optB88-vdW run on HfSnS2Te2 (P3m1) finished: mean density of states in a window of roughly ±0.2 eV centred on EF = 0.268 states/eV per atom
MACE-MPA-0 (machine-learned potential) run on LaMn4Al8 (I4/mmm), -1.5% biaxial strain in the (001) plane finished: mean atomic volume = 15 Å³/atom
rSCAN run on tetragonal potassium hexachlorostannate (P4/mnc), +3% axial strain in the [001] direction finished: calculated bandgap energy = 3.3 eV
PBE+D3(BJ) run on ZrSeTe (P-6m2), +2% strain along [11-20], no Poisson relaxation (remark: doubtful) finished: mean density of states in a window of roughly ±0.2 eV centred on EF = 0.399 states/eV per atom
DFT-PBEsol run on Pb2CoVO6 (Pmm2) finished: formation enthalpy = -1.5 eV atom⁻¹
BLYP run on CPb3 (P-4m2) finished: mean density of states in a window of roughly ±0.2 eV centred on EF = 0.512 states/eV per atom, mean magnitude of the group velocity on the Fermi surface = 6.183 10⁵ m/s
HSEsol run on rock-salt aluminum nitride finished: calculated direct gap Eg,dir = 7.209 eV; vs measured: AlN (F-43m): smallest direct gap 5.93 eV (film, spectroscopic ellipsometry)
DFT-PBE run on CdSnMgO3 (Pmm2) finished: directional harmonic mean hole mass ⟨1/mh*⟩⁻¹ = 1.358 m_0
SCAN run on AlF3 (Pm-3m), +3% uniaxial strain along [001] finished: calculated direct gap Eg,dir = 9.082 eV; vs measured: unstrained AlF3 (R-3c): band gap 11.0 eV (approximate value)
DFT-PBE run on CaPbTi2O6 (P4mm) finished: relative energy E_rel (reference: I4mm structure) = -2.27 meV per atom
r2SCAN+D3(BJ) run on ordered Sn0.25Ge0.25Si0.5Se2 (Imm2) (remark: doubtful: it includes the strain energy of another functional's geometry) finished: formation enthalpy = -0.1 eV atom⁻¹
DFT (LDA) run on silver(II) oxide (AgO) (P42/mmc) finished: mean atomic volume = 14 Å³/atom; vs measured: AgO (C2/c): volume 13.33 Å³/atom (diffraction)